First-principles data

Task: estimate the BEEF-vdW result for NiPtTe10 (C2/m, No. 12) (+2% (001) biaxial strain).
Answer: theoretical band gap 0.00 eV

Task: estimate the DFT-HSE06 result for AgAu3Al4O8 (Imm2, No. 44).
Answer: theoretical band gap 1.79 eV

Task: estimate the rVV10 result for C14H24Si2 (C2/m, No. 12) (external pressure of 1 GPa).
Answer: theoretical band gap 4.30 eV

Task: estimate the HISS+SOC result for Cu6Ga (R-3m, No. 166) (lattice parameters set to Cu6Pb values) (remark: doubtful: it relaxed to a cell whose proportions differ from the given one's by over 8%).
Answer: theoretical band gap 0.00 eV

Task: estimate the DFT-HSE06 result for CrS2 (R3m, No. 160).
Answer: theoretical band gap 1.03 eV

Task: estimate the optB88-vdW result for RuNi7Ge4 (P-3m1).
Answer: theoretical band gap 0.00 eV

In the lab, unstrained S (orthorhombic, Fddd) shows a band gap of 2.6 eV.
Q: What does GLLB-SC give for S (C2/c, No. 15) (+0.75% (100) biaxial strain)?
A: The theoretical band gap is 3.55 eV.

Q: What does DFT-r2SCAN give for Mg3RuPd2Ge3 (P-62m, No. 189)?
A: The theoretical band gap is 0.00 eV.

Task: estimate the DFT-HSE06 result for WIrCoCu (F-43m, No. 216).
Answer: theoretical band gap 0.00 eV

In the lab, unstrained YN (Fm-3m) shows a band gap of 1.5 eV.
Task: estimate the GW (G₀W₀@r2SCAN) result for B1 YN (+1.6% (110) biaxial strain).
Answer: theoretical band gap 0.77 eV

Task: estimate the PBE0 result for InGa3PSb3 (Amm2, No. 38) (-1.5% (100) biaxial strain).
Answer: theoretical band gap 1.29 eV

Task: estimate the DFT (LDA) result for SrPbGeSe4 (Ama2, No. 40) (under +3.6% shear between [100] and [010]).
Answer: theoretical band gap 1.25 eV

Experiment gives ZnO2 (Pa-3) a band gap of 4.6 eV (nanostructure, optical absorption).
Q: What does RS-DDH give for ZnO2 (Pa-3) (-3% uniaxial strain along [111]) (remark: doubtful: the k-points may have missed a band edge, or a crossing of bands)?
A: The theoretical band gap is 5.19 eV.

Task: estimate the DSH result for Ba2ZnO3 (Immm, No. 71).
Answer: theoretical band gap 3.23 eV

Q: What does mBEEF give for Ti2Pd2GaSb (Ama2, No. 40)?
A: The theoretical band gap is 0.65 eV.

Q: What does HSE06+D3(BJ) give for C14H14B2N2O12Pt (P-1, No. 2)?
A: The theoretical band gap is 3.04 eV.

Task: estimate the DFT-HSE06 result for AsTe (Fm-3m, No. 225) (uniaxial strain ε = -1% along [001]).
Answer: theoretical band gap 0.00 eV

Q: What does HSE06+D3(BJ) give for AgS2TaO7 (Cmcm, No. 63)?
A: The theoretical band gap is 3.59 eV.

Task: estimate the LAK result for Zr2TiNbSi4 (Pm).
Answer: theoretical band gap 0.00 eV

Task: estimate the DFT-r2SCAN result for CsUTiTe5 (Pmma).
Answer: theoretical band gap 0.00 eV

Experimentally, Si0.5Ge0.5 (alloy, amorphous) has an optical gap of 1.45 eV (film, hydrogenated a-Si,Ge:H, about 50 at.% Ge, glow discharge, Tauc plot).
Task: estimate the PBE0 result for zinc-blende Si0.5Ge0.5 (+2% [001] uniaxial strain, lateral dimensions fixed).
Answer: theoretical band gap 1.68 eV

Q: What does HSE06+D3 give for Sb2AsS2 (C2/m, No. 12) (+1.5% (001) biaxial strain)?
A: The theoretical band gap is 0.56 eV.

Q: What does BEEF-vdW give for Ti5Pb4 (I4/mmm, No. 139)?
A: The theoretical band gap is 0.00 eV.

Q: What does TPSSh give for InGaAlSb3 (Cm) (+3% uniaxial strain along [001])?
A: The theoretical band gap is 0.78 eV.

Q: What does DFT-HSE06 give for In4N3P (Cm, No. 8)?
A: The theoretical band gap is 0.17 eV.

In experiments on Ni2B (I4/mcm), the band gap is 0 eV (metallic, no gap).
Task: estimate the DFT-PBEsol result for Ni2B (I4/mcm, No. 140).
Answer: theoretical band gap 0.00 eV

Task: estimate the TM result for C8H8O2Te2 (P-1).
Answer: theoretical band gap 0.70 eV

Task: estimate the DFT-HSE06 result for CuAg3Cd2Ge2S2Te6 (P1, No. 1).
Answer: theoretical band gap 0.71 eV

Task: estimate the BEEF-vdW result for CuInSn6 (R-3, No. 148) (uniaxial strain ε = -3.6% along [1-100]).
Answer: theoretical band gap 0.00 eV

Task: estimate the DFT-HSE06 result for CaLaIrZn (Amm2, No. 38) (uniaxial strain ε = -1.5% along [001]).
Answer: theoretical band gap 0.00 eV

Q: What does B1WC give for C10H4Cl2N2S (P-1, No. 2)?
A: The theoretical band gap is 2.54 eV.

Q: What does DFT-HSE06 give for ScSnCl5 (Immm, No. 71)?
A: The theoretical band gap is 3.22 eV.